DFT results

Fr$_2$RbV$_3$F$_{12}$ in R$\bar{3}$ by r²SCAN+U (remark: has imaginary modes; without LO-TO splitting) => highest Γ-point phonon frequency 580 cm-1
Zr2ON2 in P1, electrons by HSE06+SOC => highest power factor normalised by the relaxation time at 300 K 3.3 ×10¹⁰ W/(m K² s), highest power factor normalised by the relaxation time at 600 K 9.1 ×10¹⁰ W/(m K² s), highest power factor normalised by the relaxation time at 900 K 16 ×10¹⁰ W/(m K² s)
YScW$_2$N$_6$ in C2/c, for T = 600 K by r²SCAN => cubic-to-harmonic force ratio in percent at classical thermal displacements 19, 100 × τ$_{4ph}$⁻¹/τ$_{total}$⁻¹ for heat-carrying modes 8, percent of lattice heat conduction due to interband phonon tunneling 12
In$_2$Te$_2$S in C2/m by r²SCAN+rVV10 (remark: has imaginary modes) => min. phonon freq. (imag. as negative) -31 cm-1, max. phonon frequency 376 cm-1
La$_3$Mg$_3$Pt$_2$Cu in P$\bar{6}$2m by r²SCAN => ħω_p,a 2.9 eV, plasma frequency ω$_p$ along c 4.4 eV
CoMn$_2$TiO$_6$ in R3, for T = 300 K by r²SCAN+U => median mean free path of heat carriers 42 nm, median phonon group velocity (heat-carrying modes) 3.7 km s⁻¹, median phonon lifetime (heat-carrying modes) 8.6 ps
Na$_2$S$_5$ in Pnma by r²SCAN (remark: without LO-TO splitting) => highest Γ-point phonon frequency 494 cm-1; vs observed: highest zone-centre phonon = 488 cm⁻¹ (powder, Raman)
barylite-2O BaBe$_2$Si$_2$O$_7$, for T = 600 K by r²SCAN => lattice thermal conductivity κ$_L$ in the a direction 2.7 W/(m K), lattice thermal conductivity κ$_l$ in the b direction 2.7 W/(m K), κ$_{ph}$ ∥ c 3.1 W/(m K)